Calculated properties

In the lab, Y5Sn3 (P63/mcm) shows a volume of 28.03 Å³/atom (diffraction).
Task: estimate the revPBE result for the Y-Sn compound Y5Sn3 (space group No. 193).
Answer: volume per atom 29.3 Å^3/atom